Calculated properties

HSE06 predicts that A15 V3Si [Pm-3n, cubic] has a volume of 13 A^3/atom. As measured, it has a volume of 13.24 Å³/atom (diffraction).

HSE06 predicts that C15 ZrCo2 [Fd-3m] has a volume of 15 A^3/atom. When ZrCo2 (Fd-3m) is measured, the volume is 13.89 Å³/atom (diffraction).

r2SCAN+D3 predicts that NaAsS2 [P21/c, monoclinic] has a volume of 23 A^3/atom. As measured, it has a volume of 23.13 Å³/atom (diffraction).

optB86b-vdW predicts that MnSO4 [Cmcm, orthorhombic] has a volume of 12 A^3/atom. In the lab, it shows a volume of 12.09 Å³/atom (diffraction).

r2SCAN gives delta-TiH2 a volume of 7 A^3/atom. Measurements on it find a volume of 7.42 Å³/atom (diffraction).

HSEsol predicts that monoclinic VLaO4 has a volume of 13 A^3/atom. As measured, VLaO4 (P21/c) has a volume of 13.90 Å³/atom (293 K, diffraction).

HSEsol predicts that Ni2SiO4 spinel has a volume of 9 A^3/atom. When it is measured, the volume is 9.30 Å³/atom (293 K, diffraction).

HSEsol gives W2BiEuO9 [Pnma, orthorhombic] a volume of 14 A^3/atom. When it is measured, the volume is 13.99 Å³/atom (293 K, diffraction).

PET-MAD (a learned potential that was trained on r2SCAN), at its own relaxed structure and not DFT's gives monoclinic Li2CO3 a volume of 10 A^3/atom. As measured, it has a volume of 9.74 Å³/atom (diffraction).

r2SCAN predicts that GaN has a volume of 11 A^3/atom. In the lab, it shows a volume of 11.52 Å³/atom (diffraction).

r2SCAN0 gives Au3Ho [Pmmn, orthorhombic] a volume of 19 A^3/atom. In experiments on it, the volume is 19.13 Å³/atom (diffraction).

r2SCAN0 gives Al3Ni2Ce [P6/mmm, hexagonal] a volume of 16 A^3/atom.

r2SCAN predicts that Cs2NaBiCl6 [Fm-3m] has a volume of 32 A^3/atom. Experiment gives it a volume of 31.87 Å³/atom (298 K, diffraction).

LDA gives TmPt2 [Fd-3m] a volume of 17 A^3/atom. Experimentally, it has a volume of 17.97 Å³/atom (diffraction).

r2SCAN+D3 predicts that Bi2Cs3I6Cl3 [P-3m1, trigonal] has a volume of 42 A^3/atom.

HSE06 gives PbCl2-type SnCl2 a volume of 30 A^3/atom. Experimentally, SnCl2 (Pnma) has a volume of 26.49 Å³/atom (diffraction).